- Heusler Co₂FeGa: DFT-HSE06 theoretical bandgap 0.00 eV [observed: band gap = 0 eV (metallic, no gap)]